First-principles data

La2Ni4CuSi3 in P-4m2 by DFT (LDA) -> DOS within ~0.2 eV of EF 0.714 states/eV per atom
Mg2SnZnSe4 in C2/m by PET-OMat-S+D3(BJ) (machine-learned potential) -> GH 34.82 GPa, E_Hill 88.14 GPa, Poisson's ratio (Voigt–Reuss–Hill average) 0.265, longitudinal sound velocity vl (polycrystalline) 4.523 km s⁻¹, polycrystalline transverse sound velocity 2.556 km s⁻¹, θD from the mean sound velocity 305.0 K
C6H4BrNO3 in P21/c by HSE06+D3 -> minimum first-shell coordination distance d_min of C 1.076 Å, longest C–X distance (X = first-shell neighbor) 1.408 Å
SbTeSe4 in C2/c, +1.5% isotropic strain within the (001) plane by MS-PBEl -> DOS within ~0.4 eV of EF 0.372 states/eV per atom
InAl2BSb4 in P-4m2 by PET-OMat-S (machine-learned potential) -> min. optical phonon freq. at Γ (imag. as negative) 37.96 1/cm
GeBi2S2Te2 in Pmm2, at 1 GPa by optB88-vdW (remark: doubtful: the gap is so narrow that the bands may be crossed or inverted) -> calculated bandgap energy 0.1 eV
VMo3Au2 in P1 by DFT (LDA) -> DOS within ~0.2 eV of EF 0.736 states/eV per atom
Pb3STe2 in Immm, +1.5% isotropic strain within the (010) plane by DFT (r2SCAN) -> calculated bandgap energy 0.8 eV
Cd5ZnSSe5 in P3m1, -2% isotropic strain within the (0001) plane by DFT (r2SCAN) -> effective mass of electrons 0.11 m₀
Ba2Ag2Zn4GaPb in C2, -2.4% uniaxial strain parallel to [010] by DFT-PBEsol -> DOS within ~0.2 eV of EF 0.454 states/eV per atom, E_strain 1.833 meV atom⁻¹, stress along the uniaxial loading direction (positive for tension) -1.144 GPa
carbon dioxide-III by PBEsol+D3 -> volume per atom 13 A^3/atom [expt.: CO2 (Pa-3): volume = 14.82 Å³/atom (150 K, diffraction)]
B2 MgY in Pm-3m by hybrid DFT (HSE06) -> c44 46.59 GPa, Poisson's ratio (Voigt–Reuss–Hill average) 0.242, longitudinal sound velocity vl (polycrystalline) 4.886 km s⁻¹, polycrystalline transverse sound velocity 2.852 km s⁻¹, θD from the mean sound velocity 311.1 K [expt.: C44 = 39 GPa]
In5PAs4 in Imm2, +0.75% isotropic strain within the (100) plane by PET-OMat-S (machine-learned potential) -> E_strain 1.070 meV atom⁻¹, average in-plane stress (tensile positive) 0.769 GPa
Sn4PbSiN2 in P2/m by HISS -> B0 69 GPa
CrPt5 in Pm by MS-PBEl -> calculated bandgap energy 0.0 eV
La2PdP2 in P63/mmc, at 1.5 GPa by PET-OMat-S (machine-learned potential) -> volume per atom 23 A^3/atom
CoV in Pm-3m, +1% uniaxial strain parallel to [110] by CHGNet 0.3.0 (machine-learned potential) -> volume per atom 12 A^3/atom
Pb7Bi2 in P-31m, -2.4% isotropic strain within the (0001) plane by DFT-PBEsol -> calculated bandgap energy 0.0 eV
Sb4SSe3Te2 in R3m by DFT (LDA) (remark: doubtful: it includes the strain energy of another functional's geometry) -> formation energy -0.2 eV/atom
Hg3GeS2Se2 in Cmmm by PET-OMat-S (machine-learned potential) -> volume per atom 23 A^3/atom
Li10SiP2Se12 in P42mc, +1% uniaxial strain parallel to [100] by DFT (r2SCAN) -> effective mass of electrons 0.49 m₀
HfSnO4 in I-4m2 by HSE06+BSE -> Eb^exc of the direct-exciton ground state 0.461 eV, lowest dipole-allowed exciton energy 4.723 eV, refractive index at λ = 589 nm from the Bethe–Salpeter equation 2.062
KV2Br6 in P-31m, spins ferromagnetic by DFT (r2SCAN) -> lattice parameter along the a axis 6.734 Å, cell parameter along the c axis 7.204 Å, mass density 3.641 g/cm³, average nearest-neighbor distance 2.666 Å
SrCaMg2Zn2Ge4 in C222, +1% uniaxial strain parallel to [001] by DFT (r2SCAN) -> volume per atom 21 A^3/atom
SiGe7N16 in R-3 by hybrid DFT (HSE06) -> calculated bandgap energy 4.1 eV
stannite-type copper manganese tin sulfide, -1% uniaxial strain parallel to [001] by DFT-PBEsol -> lattice parameter along the a axis 5.439 Å, cell parameter along the c axis 10.58 Å, mass density 4.552 g/cm³, average nearest-neighbor distance 2.305 Å, minimum first-shell coordination distance d_min of Cu 2.273 Å, longest Cu–X distance (X = first-shell neighbor) 2.273 Å [expt.: unstrained Cu2MnSnS4 (tetragonal, I-42m): density = 4.343 g/cm³ (X-ray density); unstrained Cu2MnSnS4 (I-42m): a = 5.514, c = 10.789 Å (single crystal, 15.2 K, single-crystal neutron diffraction)]
Zr6P3Se4S2 in C2/m by r2SCAN+D3(BJ) -> formation energy -1.6 eV/atom
V5OsSi2 in P-4m2 by hybrid DFT (HSE06) (remark: doubtful: it includes the strain energy of another functional's geometry) -> formation energy -0.7 eV/atom
Ga4NPAs2 in P-4m2 by SCAN -> volume per atom 19 A^3/atom
Pd5S5O3 in Cm, on the lattice of Ni5S5O3 by DFT (r2SCAN) -> average nearest-neighbor distance 2.083 Å, mean distance between the Pd site and its first-shell neighbors 2.156 Å
UPtIn in P-62m, +3% isotropic strain within the (10-10) plane by DFT-PBEsol -> net magnetic moment μ 0.7 μB per atom [expt.: unstrained UPtIn (Fe2P type, P-62m): saturation moment per atom = 0.0833 μB (polycrystal, 4.2 K, spontaneous moment)]
C6H8Cl2N2Ni in P2/c, at 6 GPa by B3LYP -> calculated direct band gap 3.655 eV